Calculated properties

| crystal | symmetry | theory | volume per atom [A^3/atom] | experimental value |
|---|---|---|---|---|
| omeiite (OsAs2) | Pnnm | revPBE+D3 | 16.6 | volume = 16.82 Å³/atom (diffraction) |
| chalcopyrite CdGeAs2 | I-42d | r2SCANh | 25.1 | - |
| rock-salt RbI | - | PET-OMat (a learned potential that was trained on PBE), at its own relaxed structure and not DFT's | 52.5 | volume = 49.21 Å³/atom (diffraction) |
| Cu3MgO6H6Cl2 | P-3m1 | r2SCAN+D3 | 10.5 | volume = 10.88 Å³/atom (293 K, diffraction) |
| V6O13 | C2/m | r2SCAN+U | 11.4 | volume = 11.49 Å³/atom (diffraction) |
| Na7Co2O6 | C2/c | r²SCAN | 13.9 | volume = 14.47 Å³/atom (diffraction) |
| Ni2LuB2C | I4/mmm | vdW-DF3-opt2 | 10.4 | - |
| hexagonal Na3Sb | P63/mmc | r²SCAN | 29.0 | volume = 29.48 Å³/atom (diffraction) |
| SeO2 | P42/mbc | HSE | 15.7 | volume = 14.75 Å³/atom (286 K, diffraction) |
| kyawthuite (BiSbO4) | C2/c | PBE0 | 13.2 | volume = 12.86 Å³/atom (293 K, diffraction) |
| ThBa3Se7 | Imm2 | HSEsol | 30.8 | - |
| orthorhombic SnSe | Pnma | MS2 | 26.9 | SnSe (Fm-3m): volume = 27.27 Å³/atom (diffraction) |
| V2Ba2Te2O11 | P21/m | LDA | 15.2 | volume = 16.18 Å³/atom (293 K, diffraction) |
| Au2V | Cmcm | GGA-PBE | 16.8 | volume = 15.93 Å³/atom (diffraction) |
| L21 SnTiCo2 | - | PBE0 | 14.1 | volume = 13.91 Å³/atom (diffraction) |
| α-InCl | P213 | BEEF-vdW | 33.8 | volume = 29.56 Å³/atom (diffraction) |
| PtSe2 | P-3m1 | LAK | 24.1 | volume = 20.18 Å³/atom (diffraction) |
| γ-CuBr | F-43m | revTPSS | 22.6 | volume = 23.09 Å³/atom (diffraction) |
| L12 Pt3Y | - | revPBE+D3 | 16.6 | volume = 16.93 Å³/atom (diffraction) |
| Ga3Rh | P42/mnm | MS2 | 17.1 | Ga3Rh (Cmc21): volume = 15.56 Å³/atom (diffraction) |
| B2 RuZr | - | PBE+D3 | 16.9 | volume = 17.21 Å³/atom (diffraction) |
| Heusler SnCuRh2 | Fm-3m | PBE+D3 | 14.5 | volume = 14.51 Å³/atom (diffraction) |
| wurtzite CdSe | - | revPBE+D3 | 28.2 | volume = 28.05 Å³/atom (diffraction) |
| β-NaFeO2-type ZnGeN2 | - | r2SCAN+D3 | 11.2 | volume = 11.40 Å³/atom (diffraction) |